Simulation summary

Within GGA-PBE, OsLiBa2O6 (space group Fm-3m) ((111) plane strained biaxially by +1.5%) is found to have a cell parameter a of 8.261 angstrom, a ρ_calc of 6.692 g/cm3, a mean NN distance of 2.142 angstrom, a shortest O–neighbor distance in the first coordination shell of 1.917 angstrom, a maximum first-shell bond length around oxygen of 1.917 angstrom and a strain along the (111) plane normal of -0.774 %. When unstrained OsLiBa2O6 (Fm-3m) is measured, a = 8.105 Å (diffraction).
Sc2S2Se (space group I-4m2) was studied in GGA-PBE (remark: doubtful: the cell is unstable against strain in DFT), where its elastic constant C11 equals 97.06 GPa, its elastic constant C12 equals 36.15 GPa, its elastic constant C13 equals 48.65 GPa, its elastic constant C33 equals 142.5 GPa and its elastic constant C44 equals -3.12 GPa.
Within LDA, MoZrHf2O8 (space group Amm2) is found to have a net magnetic moment μ of 0.17 Bohr magnetons per atom.
rutile GeO2 (space group P42/mnm) was studied in GGA-PBE, where its calculated band gap equals 0.56 eV. In experiments on it, the band gap is 4.68 eV (rutile, 10 K, optical absorption).